formula & space group & method & atomic volume [Å3/atom] & experiment \\
\hline
lithium samarium sulfide (LiSmS2) & #141 & r2SCAN & 22 & - \\
PrTeCl & #129 & r²SCAN+rVV10 & 28 & - \\
thulium antimonide (Tm3Sb) & #86 & r2SCAN & 28 & volume = 27.97 Å³/atom (273 K, diffraction) \\
chalcopyrite MgGeAs2 & - & r²SCANh & 24 & - \\